With r²SCAN+U, we obtain for Ra2MnSi2O7 (P-421m) an average Bader volume per Ra atom of 28.3 Å3, an average Bader volume per Mn atom of 13.3 Å3, an average Bader volume per Si atom of 2.9 Å3 and an average Bader volume per O atom of 17.1 Å3.
With r²SCAN+rVV10 shifted to the HSE06 gap, we obtain for BaSr₂As₄ (Fdd2) a long-wavelength index of refraction of 3.17, an electronic part of the relative permittivity (ε_el) of 10.0, a 589 nm refractive index of 3.70, an optical birefringence (λ → ∞) of 0.627, a birefringence at 589 nm of 1.287 and a photon energy hν at the 1 per micron onset of direct absorption of 1.34 eV.
Calculations on TaWB2 (Amm2) with r2SCAN yield a shear modulus of 216 GPa, a tensile modulus of 532 GPa, a negative ratio of transverse to axial strain of 0.23, a crystallographic density D_x of 14.9 g/cc, an incompressibility K of 330 GPa and a universal anisotropy of 0.14. Experiment gives Ta0.5W0.5B (alloy, Cmcm) a bulk modulus of 337 GPa (radial X-ray diffraction in a diamond-anvil cell).
With r²SCAN shifted to the HSE06 gap, we obtain for BaReO4 (I41/a) a calculated absorption edge offset above E_g of 0.09 eV, a photon energy hν at the 10 per micron onset of direct absorption of 5.67 eV, a 589 nm absorption coefficient due to k-conserving transitions of 4.9 per μm and an ideal solar cell efficiency for a 0.5 μm thick absorber with direct absorption only of 17.6 %.
Calculations on Zr₂SnN (P6₃/mmc) with r2SCAN yield a lightness in the CIE L*a*b* color space of 78, a CIELAB a* (+ red, − green) of -1, a CIELAB b* of -3 and a metric chroma C*_ab of 4.
Calculations on La₄BiSbTe₂ (P2/m) with r²SCAN+rVV10 yield an ε′(633 nm) of 8.6 and an imaginary part of the dielectric function at 633 nm of 5.6.
With r2SCAN, we obtain for La₃Ir₂Zn₃ (Cmcm) an electron occupation of the 3d subshell per zinc atom of 9.9 and an occupied Zn 3d band center relative to the Fermi level of -7.26 eV.
With r2SCAN, we obtain for Nb₄MoRu (P4/mmm) an Im ε_inter at ħω = 3 eV of 22 and an Im ε_inter at ħω = 5 eV of 17.